Computed values

rhombohedral Ti3Au2C2 (R-3m)
functional: r2SCAN+rVV10
magnetic moment: 0.00 μB per atom

TlSbO3 (P-31c)
functional: vdW-DF3-opt2
magnetic moment: 0.00 μB per atom

B11 ZrAg
functional: DFT (PBE)
magnetic moment: 0.00 μB per atom

PbCu2GeS4 (P3121)
functional: r2SCAN+rVV10
magnetic moment: 0.00 μB per atom

trigonal Y2PI2 (P-3m1)
functional: vdW-DF3-opt2
magnetic moment: 0.00 μB per atom

Cu3Au-type NaPb3
functional: r2SCAN+rVV10
magnetic moment: 0.00 μB per atom

L10 FeNi
functional: r2SCAN meta-GGA
magnetic moment: 1.76 μB per atom
measured: Fe0.5Ni0.5 (alloy, Fm-3m): saturation moment per atom = 1.65 μB (magnetisation)

monoclinic CsKWO4 (C2/m)
functional: r2SCAN meta-GGA
magnetic moment: 0.00 μB per atom

orthorhombic Pd3CdH2 (Cmmm)
functional: r2SCAN meta-GGA
magnetic moment: 0.00 μB per atom

orthorhombic Ta3BS (Cmcm)
functional: r2SCAN+rVV10
magnetic moment: 0.00 μB per atom

delafossite AgInO2 (R-3m)
functional: r2SCAN+rVV10
magnetic moment: 0.00 μB per atom

NaThHf2Pd5 (P4/nmm)
functional: r2SCAN+rVV10
magnetic moment: 0.00 μB per atom

Li3AlSe3 (P2221)
functional: r2SCAN+rVV10
magnetic moment: 0.00 μB per atom

hexagonal La (P6/mmm)
functional: DFT (PBE)
magnetic moment: 0.00 μB per atom

tetragonal Ta4N5 (I4/m)
functional: DFT (PBE)
magnetic moment: 0.00 μB per atom

tetragonal Sr2MgO2Cl2 (I4/mmm)
functional: r2SCAN meta-GGA
magnetic moment: 0.00 μB per atom